r²SCAN's bands fitted to HSE06's (with spin-orbit coupling) run on LiGa₆Si (space group Imm2) finished: HSE06+SOC band gap of the bands used = 0.98 eV
r²SCAN run on BaSrSi₄ (space group P3̄m1) finished: net spin moment = 0.00 μB/atom
r²SCAN run on MgZr₂N₃ (space group P3̄m1) finished: intrinsic resistivity at 300 K = 64.8 μΩ cm
HSE run on SrTi₂SnO₆ (space group R3m) finished: calculated lowest direct bandgap = 2.75 eV
Boltzmann equation in PET-MAD, on a structure that the potential relaxed and DFT didn't run on cadmium diphosphide (space group I4₁22), temperature: 300 finished: MLIP-BTE ⟨κ_lat⟩ at 300 K = 4.83 W/m-K, highest principal lattice thermal conductivity at 300 K from the Peierls–Boltzmann equation with a machine-learned force field = 6.53 W/m-K, κL along the lowest-κ direction at 300 K (MLIP, BTE) = 3.98 W/m-K, highest-to-lowest directional ratio of lattice thermal conductivity κl at 300 K obtained by solving the BTE with a machine learning potential (MLP) = 1.64, isotopically pure mean κL at 300 K (MLIP, BTE) = 4.91 W/m-K, mean frequency-normalised phonon linewidth at 300 K from MLIP-based Boltzmann transport = 1.94 %; vs measured: CdP2 (P43212): thermal conductivity 15 W/(m K) (single crystal, 300 K)
r²SCAN run on Sr₂AgInAsPH₂ (space group R3m) finished: shear modulus μ = 27 GPa, Young's modulus (Y) = 67 GPa
r²SCAN run on T2-MgAl₂C₂, temperature: 300 finished: maximum directional lattice thermal conductivity at 300 K from the Boltzmann transport equation with r2SCAN = 21.88 W/m-K, isotropic average of the lattice thermal conductivity tensor at 300 K without isotopic disorder (phonon Boltzmann equation, r2SCAN meta-GGA) = 20.05 W/m-K, four-phonon scattering rate of heat-carrying phonons normalized to their total rate at 300 K (Boltzmann equation, r2SCAN functional) = 7.6 %, Λ50 at 300 K (phonon BTE, r2SCAN) = 29.3 nm, lattice thermal conductivity along the a axis at 300 K from the Boltzmann transport equation with r2SCAN = 21.88 W/m-K, lattice thermal conductivity along the b axis at 300 K (BTE, r2SCAN) = 21.88 W/m-K
DD-r²SCANH with spin-orbit coupling run on CaCo₂GeO₆ (space group R3̄) finished: DD-r²SCANH Eg(min. direct) − Eg(fundamental) = 0.01 eV
r²SCAN+rVV10 run on oxygen difluoride (space group Aea2) finished: volumetric mass density = 2.16 g cm⁻³, E_hull (compound itself excluded from the hull) = 91 meV atom⁻¹, cohesive energy per atom = 1.52 eV per atom
r²SCANh run on Ag₂GeTe₃ (space group Cmc2₁) finished: calculated lowest direct bandgap = 0.77 eV, volumetric mass density = 5.94 g cm⁻³, E_hull (compound itself excluded from the hull) = -9 meV atom⁻¹
harmonic phonons in HSE06 (as a correction to r²SCAN's) run on CuZnGePN4 (space group I-4) finished: lowest zone-center optical phonon frequency (HSE06, imaginary shown as negative) = 125 1/cm, HSE06 highest zone-center phonon frequency without the non-analytical correction = 942 1/cm, HSE06 frequency of the lowest cell-doubling zone-boundary mode (imaginary modes shown as negative) = 103 1/cm, largest imaginary phonon frequency (HSE06, given as negative, 0 if none) = 0 1/cm, HSE06 maximum phonon frequency ω_max = 1021 1/cm, HSE06 mean phonon frequency ⟨ω⟩ = 466 1/cm
linear response in r²SCAN run on ScTc₂ (space group P6₃/mmc) finished: dimensionless e-ph coupling constant = 1.21
HSE run on Ba₂La₂Nd₂Mg₃HfTa₂O₁₈ (space group P1̄) (remark: 4f levels left out) finished: calculated lowest direct bandgap = 5.68 eV
r²SCAN+rVV10 run on TiNbS₄ (space group P2/m) finished: shear modulus μ = 33 GPa, Young's modulus (Y) = 80 GPa
HSE run on carborundum (space group P3m1) finished: net spin moment = 0.00 μB/atom
r²SCAN run on Ta₃Co₂₀B₆ (space group Fm3̄m) finished: shear modulus μ = 126 GPa, Young's modulus (Y) = 327 GPa